compound & functional & ΔE$_f$ [eV atom⁻¹] & lab value \\
\hline
B8 MnO & DFT-HSE06 & -1.79 & MnO (Fm-3m): formation enthalpy -385.2 kJ/mol, or -1.996 eV/atom (powder, tabulated thermochemical value) \\